YbPdSn2 (Cmcm): theory against experiment

Volume. Calculations give 22.63 Å³/atom with r²SCAN. Measurements give 22.63 Å³/atom (diffraction).